First-principles data

Crystal	Space group	System	Functional	Volume [Å³ per atom]	observed
K2MgSn	P63/mmc, #194	-	DFT (PBE)	37.9	-
KSmGeSe4	P21, #4	-	DFT (PBE)	30.5	volume = 28.80 Å³/atom (298 K, diffraction)
La3ThPSe5	P21/m, #11	-	r²SCAN+rVV10	27.3	-
ferroelectric KDP (potassium dihydrogen phosphate)	-	-	r²SCAN+rVV10	11.8	volume = 11.85 Å³/atom (diffraction)
LuIr2	Fd-3m, #227	-	DFT (PBE)	17.7	volume = 17.25 Å³/atom (diffraction)
full-Heusler MgPd2Sb	-	-	r2SCAN meta-GGA	17.1	-
Ti2VRu2PdSb3	Imm2	no spin	r2SCAN meta-GGA	18.9	-
vanadium pentoxide (V2O5)	C2/m, #12	-	r²SCAN+U	13.1	V2O5 (Pmmn): volume = 12.91 Å³/atom (diffraction)